First-principles data

Compound; Space group; System; Method; Volume [Å³/atom]; observed
tetragonal Ni2HfSi2; I4/mmm; -; DFT-LDA; 13; -
hcp Ag; P63/mmc; -; MS2; 17; volume 17.81 Å³/atom (diffraction)
rocksalt ZrN; Fm-3m; -; r2SCAN meta-GGA; 12; volume 11.99 Å³/atom (diffraction)
wurtzite BP; P63mc; -2.4% isotropic strain within the (11-20) plane; GFN1-xTB (tight binding); 12; unstrained BP (F-43m): volume 11.77 Å³/atom (diffraction)
Al2Cu; Immm; -; EAM (force field); 15; Al2Cu (I4/mcm): volume 14.96 Å³/atom (diffraction)
tetragonal CSi5; I-4m2; -; GFN1-xTB (tight binding); 18; -
MgZnO2; P-4m2; -; MACE-MPA-0 (machine-learned potential); 12; -
rocksalt InN; -; -; r2SCAN meta-GGA; 13; InN (P63mc): volume 15.39 Å³/atom (diffraction)
tetragonal Ta3HfC4; P4/mmm; -; PET-MAD-S 1.6 (machine-learned potential); 11; -
rhombohedral LuKS2; R-3m; -; GGA-PBEsol; 24; volume 24.61 Å³/atom (301 K, diffraction)
trigonal NbW2; P-3m1; -; MACE-MPA-0 (machine-learned potential); 17; -
rhombohedral TaGeC2; R3m; -; r2SCAN meta-GGA; 13; -
beta-cristobalite SiO2; I-42d; -1.5% isotropic strain within the (001) plane; non-SCC DFTB (tight binding); 14; unstrained SiO2 (P3221): volume 12.55 Å³/atom (diffraction)
cubic HfSTe; F-43m; -; DFT-LDA; 26; -
CsCl-type MgRh; Pm-3m; -; PET-OMAD-S (machine-learned potential); 15; volume 14.88 Å³/atom (diffraction)
trigonal Al2LaGe2; P-3m1; -; AM05; 22; volume 22.43 Å³/atom (diffraction)